Simulation summary

Q: What does r2SCAN meta-GGA give for Ag2P3 [C2/m]?
A: The conduction-band effective mass at 5° from [101] is 0.11 m_0, the conduction-band effective mass at 10° from [10−1] is 0.59 m_0 and the b-axis electron effective mass is 0.79 m_0.

Task: estimate the r²SCAN+rVV10 result for Li2RbS4Sb [I-42m].
Answer: electron effective mass in the ab plane 0.81 m_0 and electron effective mass along c 0.66 m_0

Task: estimate the r²SCAN+rVV10 result for Na3Y2ScSe6 [C2/m].
Answer: b-axis electron effective mass 0.52 m_0, electron effective mass at 9° from the a axis 0.58 m_0 and electron mass 9° off the ab-plane normal 0.86 m_0

Q: What does r2SCAN meta-GGA give for F6Na2Ti [P321]?
A: The electron effective mass along c is 37 m_0.

Task: estimate the r2SCAN meta-GGA result for Cu2O2Se2TbTm [P4mm].
Answer: electron effective mass in the ab plane 0.23 m_0 and electron effective mass along c 0.39 m_0

Q: What does r2SCAN meta-GGA give for ordered Ge0.5Si0.5 [C2/m]?
A: The b-axis electron effective mass is 0.20 m_0, the m_e* along [101] is 0.25 m_0 and the m_e* at 22° from c is 0.47 m_0.

Task: estimate the r²SCAN+rVV10 result for BiAlTeCl4 [I-4].
Answer: electron effective mass in the ab plane 2.0 m_0 and electron effective mass along c 3.2 m_0

Task: estimate the r2SCAN meta-GGA result for Br2F4K2Tc [C2/m].
Answer: conduction-band effective mass at 9° from [10−1] 14 m_0 and b-axis electron effective mass 26 m_0

Task: estimate the r2SCAN meta-GGA result for F6RhSn [P-1].
Answer: m_e* at 6° from c 1.7 m_0, electron effective mass at 8° from the a axis 2.9 m_0 and effective mass of electrons (9° from the normal to the a–c plane) 5.3 m_0

Q: What does r²SCAN+rVV10 give for C14H7N3O6 [P2/c]?
A: The electron effective mass at 26° from the normal to the bc plane is 1.8 m_0 and the conduction-band effective mass at 4° from [10−1] is 2.5 m_0.

Q: What does r²SCAN+rVV10 give for Ac2Br2Ge [R-3m]?
A: The electron effective mass in the ab plane is 0.31 m_0 and the electron effective mass along c is 2.3 m_0.

Q: What does r²SCAN+U give for CoGaNiO4 [P4122]?
A: The electron effective mass in the ab plane is 0.91 m_0 and the electron effective mass along c is 6.0 m_0.

Experiment gives SnO2 (P42/mnm) an electron mass of 0.234 m_e (along c, submillimetre cyclotron resonance) and an electron mass of 0.299 m_e (in the basal plane, submillimetre cyclotron resonance).
Task: estimate the r2SCAN meta-GGA result for alpha-PbO2-type SnO2 [Pbcn].
Answer: electron effective mass along c 0.21 m_0, b-axis electron effective mass 0.21 m_0 and a-axis electron effective mass 0.22 m_0

Task: estimate the r²SCAN+rVV10 result for Cd2GeI6 [R-3m].
Answer: electron effective mass in the ab plane 0.44 m_0 and electron effective mass along c 1.0 m_0

Task: estimate the r2SCAN meta-GGA result for Ga2P2Sr [P2/m].
Answer: b-axis electron effective mass 0.14 m_0, electron effective mass at 2° from the a axis 0.89 m_0 and electron mass 2° off the ab-plane normal 1.6 m_0

Q: What does r2SCAN meta-GGA give for H4InRb [I41/a]?
A: The electron effective mass in the ab plane is 0.46 m_0 and the electron effective mass along c is 0.59 m_0.

Task: estimate the r²SCAN+rVV10 result for Gd4CoCl5 [C2/m].
Answer: b-axis electron effective mass 0.99 m_0, conduction-band effective mass at 21° from [101] 7.4 m_0 and conduction-band effective mass at 20° from [10−1] 14 m_0

Q: What does r²SCAN+rVV10 give for AsBiI2Sr4 [P2/m]?
A: The b-axis electron effective mass is 0.38 m_0, the conduction-band effective mass at 3° from [101] is 0.40 m_0 and the conduction-band effective mass at 3° from [10−1] is 0.46 m_0.

Task: estimate the r2SCAN meta-GGA result for Dy2S5Zr [Pnma].
Answer: b-axis electron effective mass 0.49 m_0, electron effective mass along c 1.0 m_0 and a-axis electron effective mass 1.5 m_0

Task: estimate the r²SCAN+U result for Rb2WF6 [P-3m1].
Answer: electron effective mass in the ab plane 18 m_0 and electron effective mass along c 7.5 m_0

Task: estimate the r²SCAN+rVV10 result for Ca2PSbZn [P21/m].
Answer: b-axis electron effective mass 0.47 m_0, electron effective mass at 8° from the normal to the bc plane 0.69 m_0 and m_e* at 8° from c 1.2 m_0

Q: What does r2SCAN meta-GGA give for K3O5RbSb2 [Cm]?
A: The electron mass 13° off the ab-plane normal is 1.4 m_0, the b-axis electron effective mass is 1.5 m_0 and the electron effective mass at 13° from the a axis is 2.1 m_0.

Q: What does r2SCAN meta-GGA give for O12SeY6 [R-3]?
A: The electron effective mass in the ab plane is 0.97 m_0 and the electron effective mass along c is 1.6 m_0.

Task: estimate the r2SCAN meta-GGA result for K(HF)(H2PO4) [P21/c].
Answer: electron effective mass at 20° from the normal to the bc plane 0.58 m_0 and effective mass of electrons in the plane perpendicular to that direction 0.53 m_0